DFT results

| crystal | space group | case | method | remark | result | measured |
|---|---|---|---|---|---|---|
| Si | Ia-3 | +1% biaxial strain in the (110) plane | DFT-PBEsol | - | volume 18 Å³ per atom | unstrained Si (Ia-3): volume = 18.26 Å³/atom (diffraction) |
| PbSn5S6 | C2/m, monoclinic | - | SG4 | - | lowest zone-center optical phonon frequency (negative if imaginary) 40.90 cm⁻¹ | - |
| Cd2MgHg2ZnS6 | Cm, monoclinic | - | DFT (r2SCAN) | - | harmonic mean of the directional hole effective masses 0.413 m_0; ω_max(Γ) of the simulation cell 354.4 cm⁻¹; energy relative to the composition-weighted average of Cd2Hg3ZnS6 and Cd2Mg3ZnS6 in their Cm forms 0.609 meV/atom | - |
| PbMgC2O6 | R-3, rhombohedral | on the lattice of BaMgC2O6 | HISS | - | lowest zone-center optical phonon frequency (negative if imaginary) 72.93 cm⁻¹ | - |
| NiAuIn | Imma | +3% uniaxial strain along [010], other dimensions held | DFT (r2SCAN) | - | mean nearest-neighbour distance 2.659 Å; shortest Ni–X distance (X in the first shell) 2.659 Å; longest center-to-vertex distance in the Ni coordination polyhedron 2.765 Å | - |
| Ba2SrInO | P4/mmm, tetragonal | - | MACE-MPA-0 (machine-learned potential) | - | Hill-averaged shear modulus GH 21.17 GPa; polycrystalline Young's modulus (Hill) 52.64 GPa; elastic stiffness coefficient c11 54.20 GPa; elastic stiffness coefficient c12 17.78 GPa; elastic stiffness coefficient c13 25.99 GPa; elastic stiffness coefficient c33 62.63 GPa | - |
| TiZr3SSe7 | P3m1, trigonal | - | HSE06+D3 | - | computed smallest direct gap 0.898 eV | - |
| MgPt6Si | P4/mmm, tetragonal | - | DFT (LDA) | - | formation energy -0.5 eV atom⁻¹ | - |
| BaSrCoPdN | Imma, orthorhombic | - | SG4 | doubtful: the cell and its end members may not have kept one structure | energy relative to the composition-weighted average of Sr2CoPdN and Ba2CoPdN in their P4/mmm forms 11.52 meV/atom | - |
| CuZnHgBTe4 | I-4 | - | AM05+U | - | electron effective mass m* 0.07 m_0 | - |
| TiHfNiAu | P4mm, tetragonal | on the lattice of TiTaNiAu | DFT (r2SCAN) | - | product of resistivity and electron mean free path in the ab plane 11.06 10⁻¹⁶ Ω m²; ρλ along the c-axis 16.93 10⁻¹⁶ Ω m² | - |
| Sc2InY3N6 | P-3m1, trigonal | - | DFT (r2SCAN) | - | harmonic mean of the directional hole effective masses 0.638 m_0 | - |
| Rb3GaF6 | P-1, triclinic | - | DFT-PBEsol | - | electron effective mass m* 0.49 m_0 | - |
| MgO | - | +1.5% uniaxial strain along [111] | rSCAN | - | volume 9 Å³ per atom | unstrained MgO (Fm-3m): volume = 9.35 Å³/atom (300 K, diffraction) |
| Mg4OTe3 | R3m, rhombohedral | - | DD-r2SCANH+SOC | - | computed band gap 2.0 eV | - |
| NaAu3HfTe4 | P-43m, cubic | - | DFT (r2SCAN) | - | formation energy -0.5 eV atom⁻¹ | - |